First-principles data

compound & space group & system & theory & remark & result & experiment \\
\hline
Al$_{2}$Zn$_{3}$Mg$_{2}$(110) surface & C2/m, No. 12 & 11.1 Å film & HSE06 & - & theoretical bandgap 0.00 eV & - \\
IrLaGe$_{2}$Si(100) surface & I4mm, No. 107 & 6.6 Å film & r2SCAN+SOC & - & workfunction 4.08 eV & - \\
InCuNi$_{2}$(100) surface & I$\bar{4}$m2, No. 119 & 7.5 Å film & HSE06 & doubtful & density of states within about 0.2 eV of the Fermi energy 0.458 states/eV per atom & - \\
Fr2AgF6 & Fm-3m & neutral Fr vacancy, 36-atom cell & AM05 & doubtful: the average over energy may be far from the value at the Fermi level itself, and can even change the other way & density of states within about 0.4 eV of the Fermi energy 0.627 states/eV per atom & - \\
Bi$_{2}$ZnSr$_{6}$ & P$\bar{6}$2m, No. 189 & - & MACE-MPA-0 (machine-learned potential) & without LO-TO splitting & highest phonon wavenumber at q = 0 (without LO–TO splitting) 107 cm-1 & - \\
MoHfCN & P31m, No. 157 & substitutional Cr on the Mo site (Cr$_{\mathrm{Mo}}$) (6-fold site), 11.1% Cr & r2SCAN+rVV10 & - & density of states within about 0.4 eV of the Fermi energy 0.415 states/eV per atom & - \\
Sn$_{4}$Zn$_{3}$AgBa$_{2}$ & P$\bar{4}$m2, No. 115 & neutral Ba self-interstitial (Ba$_{\mathrm{i}}$), 30-atom cell, from the pure elements & GAM & doubtful: it includes the strain energy of another functional's geometry & formation energy E$_{f}$ 4.82 eV & - \\
ZrMo2VS8 & Imm2 & W substituting for Mo, 1 in 4 & r2SCAN+D3(BJ) & - & density of states within about 0.4 eV of the Fermi energy 0.184 states/eV per atom; spin polarisation of the electronic states near the Fermi level 61.10 %; total magnetization of the cell 2.289 Bohr magnetons; largest on-site spin moment 1.003 Bohr magnetons & - \\
Ti$_{3}$Cu$_{2}$O$_{8}$ & C2/m, No. 12 & - & HSE06 & not the ground state & theoretical largest eigenvalue gap in the neighborhood of the Fermi level 3.136 eV; theoretical E$_{LUMO}$ − E$_{HOMO}$ 3.136 eV; largest on-site spin moment 0.769 Bohr magnetons & - \\
ordered CdS$_{0.75}$Se$_{0.25}$ & Pmn2$_{1}$, No. 31 & substitutional Al on the Cd site (Al$_{\mathrm{Cd}}$) (site 1 of 3), 1 in 16 & r2SCAN & - & substitution energy E$_{sub}$ 0.14 eV & - \\
Pd$_{2}$MoGe$_{3}$ & Pmc2$_{1}$, No. 26 & neutral Mo-on-Ge antisite defect (Mo$_{\mathrm{Ge}}$) (next to 2 Ge, 1 Mo and 5 Pd), 24-atom cell, from the pure elements & HSE06 & doubtful: it includes the strain energy of another functional's geometry & formation energy E$_{f}$ 3.01 eV & - \\
NbTa$_{2}$CN$_{2}$ & Cm, No. 8 & substitutional W on the Ta site (W$_{\mathrm{Ta}}$) (site 2 of 4), 1 in 12 & r2SCAN+SOC & - & density of states within about 0.4 eV of the Fermi energy 0.374 states/eV per atom & - \\
Al$_{4}$Ir$_{7}$RuTi$_{4}$ & I4$_{1}$/amd, No. 141 & far pair & PBEsol & - & density of states within about 0.4 eV of the Fermi energy 0.303 states/eV per atom; energy of the pair relative to the two isolated defects 0.008 eV & - \\
LaTeO4F & C2/m & (010) surface, 7.6 Å film & PBEsol & - & E$_{surf}$ 0.32 J/m^2 & - \\
ThCr2Si2-type SrCo2Si2 & I4/mmm & (100) surface, 7.8 Å film & BLYP & - & workfunction 3.43 eV & - \\
CuSiO$_{3}$ & Pmma, No. 51 & substitutional Pt on the Cu site (Pt$_{\mathrm{Cu}}$), 1 in 6 & r2SCAN & not the ground state & total magnetization of the cell 5 Bohr magnetons; largest on-site spin moment 0.724 Bohr magnetons & - \\
L12 PtFe$_{3}$ & - & substitutional Pd on the Pt site (Pd$_{\mathrm{Pt}}$), 1 in 8 & r2SCAN & - & unit-cell edge length a 3.743 Å; mean dopant–neighbour distance over the 12 closest atoms 2.642 Å; volumetric strain based on volume per atom -0.073 % & - \\
Ba2SeH2 & P-3m1 & (10-11) surface, 13.9 Å film & PET-OMat-S (machine-learned potential) & - & E$_{surf}$ 0.58 J/m^2 & - \\
FeSi-type RuSi & - & substitutional Se on the Ru site (Se$_{\mathrm{Ru}}$), 1 in 16 & revPBE0 & - & theoretical largest eigenvalue gap in the neighborhood of the Fermi level 0.569 eV; theoretical E$_{LUMO}$ − E$_{HOMO}$ 0.000 eV & undoped RuSi (P213): band gap = 0.31 eV (activated resistivity) \\
Zn$_{3}$STe$_{2}$(100) surface & Imm2, No. 44 & 12.4 Å film & HISS & - & electron affinity χ 3.15 eV & - \\
AgIn$_2$AsTe$_2$ & I-4m2 & - & r2SCANh & - & theoretical bandgap 0.54 eV & - \\
Pb$_{3}$S$_{2}$Se(010) surface & P2$_{1}$/m, No. 11 & 4.2 Å film & HSE06 & doubtful: it includes the strain energy of another functional's geometry & E$_{surf}$ 0.17 J/m^2 & - \\
Ti$_{2}$Ba$_{2}$O$_{5}$ & P4/mmm, No. 123 & - & r2SCAN+SOC & - & density of states within about 0.4 eV of the Fermi energy 0.370 states/eV per atom & - \\
HfBa$_{2}$Se$_{4}$ & P2$_{1}$/m, No. 11 & - & MACE-MPA-0+D3(BJ) (machine-learned potential) & - & formation energy per atom -1.74 eV atom⁻¹ & - \\
BaMg2Ge2 & I4/mmm & Li substituting for Mg, 1 in 10 & TASK & - & density of states within about 0.4 eV of the Fermi energy 0.168 states/eV per atom & - \\
Sc$_{3}$CAs & Cmcm, No. 63 & substitutional La on the Sc site (La$_{\mathrm{Sc}}$) (14-fold site), 16.7% La & optPBE-vdW & - & density of states within about 0.4 eV of the Fermi energy 0.812 states/eV per atom & - \\
ordered Hf$_{0.5}$Ti$_{0.5}$TaGe(100) surface & I4mm, No. 107 & 5.7 Å film & r2SCAN+SOC & - & density of states within about 0.2 eV of the Fermi energy 1.106 states/eV per atom & - \\
SnBr$_{2}$ & P$\bar{3}$m1, No. 164 & freestanding sheet, 4 layers & MS-PBEl & - & electron affinity χ 4.03 eV & - \\
Mo$_{2}$WTa & P4/mmm, No. 123 & - & PET-MAD-S 1.6 (machine-learned potential) & - & compression modulus 198 GPa & - \\
Ga$_{5}$Co$_{6}$Hf(010) surface & Cmmm, No. 65 & 12.2 Å film & HSE06 & doubtful & workfunction 4.50 eV & - \\
Hf2Zr2Nb3N7 & C2/m & - & TM & doubtful: it includes the strain energy of another functional's geometry & formation energy per atom -1.56 eV atom⁻¹ & - \\
GaTiF$_{6}$ & R$\bar{3}$, No. 148 & - & r2SCAN & - & unit-cell edge length a 5.065 Å; unit cell dimension c 13.45 Å & - \\